Calculated properties

formula, symmetry, case, functional, remark, result, measured
spinel Cr2LiO4, -, -, HSE06 hybrid DFT, -, calculated bandgap energy 0.9 eV, -
tetragonal PdRb2I2Br4, I4/mmm, -, r²SCAN+SOC, "The undoped crystal's own electrons and holes change the coefficient by 10 μV/K or more up to 10¹⁸ per cm³ at 300 K, up to 10¹⁹ at 600 K and up to 10²⁰ at 900 K, and the second set's often at heavier doping and lower temperature too. Those values, of which some even have their sign reversed, hang on the gap, and on giving electrons and holes the same relaxation time. r2SCAN usually makes a gap too narrow. HSE06 gives these bands a gap of 0.85 eV", Seebeck coefficient along a at zero doping and T = 300 K 69 μV/K, -
BeO(11-20) on top of Bi12GeO20(100), -, -, r²SCAN+rVV10 with HSE06 band edges, -, valence band offset (BeO relative to Bi12GeO20) -1.06 eV; conduction band offset (BeO relative to Bi12GeO20) 5.32 eV, -
α-VAgO3, -, -, r2SCAN meta-GGA, -, 1D u_rms(Ag) at 0 K 0.052 Å; 1D u_rms(V) at 0 K 0.046 Å; 1D u_rms(O) at 0 K 0.070 Å, -
tetragonal Pt2VTi5, P-4m2, -, r²SCAN+SOC, -, magnetocrystalline anisotropy K -0.20 MJ/m³; E_MAE -0.16 meV per magnetic atom, -
monoclinic Y4CTe2, C2/m, -, r²SCAN+rVV10, -, E_above_hull 22 meV/atom; E_coh per atom 5.39 eV atom⁻¹; density of states at the Fermi energy 0.29 per eV per atom; unrenormalized Sommerfeld coefficient γ0 4.76 mJ/(mol K²); E_form (SOC) -1.089 eV atom⁻¹, -
orthorhombic IrNiLa2Ge4, Amm2, 193Ir Mössbauer spectrum, r2SCAN meta-GGA, -, iridium quadrupole splitting Δ -0.78 mm/s; electric field gradient (EFG) Vzz at iridium nuclei -4.57 ×10²¹ V/m²; asymmetry parameter of the electric field gradient at Ir 0.83, -
orthorhombic Ru5V6Nb, Cmmm, -, r2SCAN meta-GGA, -, Curie temperature 98 K; mean-field estimate of the ordering temperature 106 K; paramagnetic Curie temperature θp 106 K, -
AlN, P42/mnm, Ti on Al's site, r²SCAN with HSE06 band edges, -, (0/1-) CTL above the VBM 5.11 eV; (0/1-) CTL below the CBM 0.09 eV, -
Fe2Rh9Ir, P4/mmm, -, r²SCAN+SOC, -, local orbital moment on Fe for spin quantisation along the c axis 0.057 μ_B; Fe orbital moment for magnetization along the a axis 0.059 μ_B, -
triclinic Fe2BaKCl8, P-1, -, HSE06 hybrid DFT, -, calculated bandgap energy 0.5 eV, -
hexagonal Al5W, P6322, hole-type charge carriers, r²SCAN+SOC, "The undoped crystal's own electrons and holes change the coefficient by 10 μV/K or more up to 10²¹ per cm³ at 300 K, up to 10²¹ at 600 K and up to 10²¹ at 900 K, and the second set's often at heavier doping and lower temperature too. Those values, of which some even have their sign reversed, hang on the overlap, and on giving electrons and holes the same relaxation time. HSE06 gives these bands no gap", Seebeck coefficient α for a doping density of 1e+21/cm³ at 600 K -4 μV/K, -
Mn3Rh4Ge, I4/mmm, -, r²SCAN+SOC, -, local orbital moment on Rh for spin quantisation along the c axis 0.002 μ_B; local orbital moment on Ge for spin quantisation along the c axis 0.002 μ_B; Rh orbital moment for magnetization along the a axis 0.004 μ_B; Ge orbital moment for magnetization along the a axis 0.002 μ_B, -
BaSi6ON8, Imm2, -, r2SCAN meta-GGA, signs depend on the cell's orientation, NLO coefficient d31 -0.47 pm/V, -
tetragonal Ga2MnTi, P4/mmm, -, r²SCAN+SOC, -, local orbital moment on Ti for spin quantisation along the c axis -0.014 μ_B; local orbital moment on Mn for spin quantisation along the c axis 0.011 μ_B; Mn orbital moment for magnetization along the a axis 0.011 μ_B, -
hexagonal ZrCl3, P63/mcm, -, LAK, -, volume 27 Å³ per atom, ZrCl3 (C2/m): volume 40.84 Å³/atom (diffraction)